According to r2SCAN+U, MnI2Cl4 (space group I-4) has an average volume per atom of 57.3 Å³ per atom. At the r2SCANh level, Li5CuO3 (space group P2/m) shows an average volume per atom of 9.7 Å³ per atom. According to r²SCAN, K8Na2S5 (space group I4/m) has an average volume per atom of 31.6 Å³ per atom. At the r2SCAN+rVV10 level, LiTlZn2Te4 (space group I-42m) shows an average volume per atom of 30.6 Å³ per atom. At the r²SCAN level, MnSc₂TaN₄ (space group Cmcm) shows an average volume per atom of 10.5 Å³ per atom. According to r2SCAN+rVV10, KLuTe2 (space group R-3m) has an average volume per atom of 33.7 Å³ per atom. According to r²SCAN, K2NaWF6 (space group Fm-3m) has an average volume per atom of 15.3 Å³ per atom. At the r²SCAN level, KPdH2 (space group P4/mmm) shows an average volume per atom of 14.1 Å³ per atom. Experiment gives Ba2NiWO6 (Fm-3m) a volume of 13.11 Å³/atom (diffraction). At the r2SCAN+U level, Ba₂NiWO₆ (barium nickel tungstate) (space group P3̄m1) shows an average volume per atom of 14.6 Å³ per atom. According to rev-vdW-DF2, AuBrF (space group C2/m) has an average volume per atom of 22.4 Å³ per atom. Measurements on KHCO3 (P21/c) find a volume of 12.80 Å³/atom (diffraction). At the r2SCAN+rVV10 level, kalicinite (potassium bicarbonate) shows an average volume per atom of 12.1 Å³ per atom. According to r²SCAN, CrV₂O₅ (space group Cc) has an average volume per atom of 10.1 Å³ per atom. At the r2SCAN+U level, Rb2MnCl5 (space group Cmc21) shows an average volume per atom of 31.3 Å³ per atom. According to r2SCAN0, Fr₂KLaCl₆ (space group R3̄) has an average volume per atom of 37.6 Å³ per atom. According to r²SCAN, Re₂OsC (space group P6̄m2) has an average volume per atom of 12.2 Å³ per atom. In the lab, Mn3NiN (Pm-3m) shows a volume of 11.74 Å³/atom (diffraction). According to r2SCAN+rVV10, Mn₃NiN (manganese nickel nitride) (space group P2₁/m) has an average volume per atom of 11.5 Å³ per atom. At the r2SCAN+rVV10 level, Ba₂MnNbO₆ (space group I4/mmm) shows an average volume per atom of 13.3 Å³ per atom. At the GGA-PBE level, BaPbTi2O6 (space group I4mm) shows an average volume per atom of 14.2 Å³ per atom. At the r²SCAN level, La₂CoOs₃B₄ (space group C2) shows an average volume per atom of 14.8 Å³ per atom. At the r2SCAN+U+rVV10 level, Cs₂LiMoCl₆ (space group R3̄) shows an average volume per atom of 27.5 Å³ per atom. Experimentally, AgCuS (Pmc21) has a volume of 17.63 Å³/atom (120 K, diffraction). At the r²SCAN level, AgCuS (silver copper sulfide) (space group P2₁3) shows an average volume per atom of 16.8 Å³ per atom. At the r²SCAN level, SrCaMo₂O₆ (space group Pmc2₁) shows an average volume per atom of 12.3 Å³ per atom. At the PBE0 level, KIF₄ (potassium tetrafluoroiodate) (space group I4/mcm) shows an average volume per atom of 19.9 Å³ per atom. At the r²SCAN level, UPd₂Sn (space group I4/mmm) shows an average volume per atom of 20.1 Å³ per atom. In experiments on RbAg3S2 (C2/m), the volume is 23.08 Å³/atom (diffraction). According to GGA-PBE, RbAg₃S₂ (space group C2/m) has an average volume per atom of 24.0 Å³ per atom. At the r²SCAN level, TiSi (space group P4/mmm) shows an average volume per atom of 14.3 Å³ per atom. According to GGA-PBE, GdOF (gadolinium oxyfluoride) (space group Pnma) has an average volume per atom of 13.3 Å³ per atom. When KAgO (I4/mmm) is measured, the volume is 22.40 Å³/atom (diffraction). According to r2SCANh, KAgO (space group I4/mmm) has an average volume per atom of 21.9 Å³ per atom. At the r2SCAN+U level, TlVCl₃ (space group P6₃/mmc) shows an average volume per atom of 25.3 Å³ per atom. At the r2SCAN+U level, BeMnAlO₄ (space group P2₁) shows an average volume per atom of 8.8 Å³ per atom. According to r2SCAN+rVV10, CuMo₂Cl₇ (space group P2₁/m) has an average volume per atom of 24.0 Å³ per atom. According to r2SCANh, CsFeO₂ (space group Ima2) has an average volume per atom of 18.4 Å³ per atom.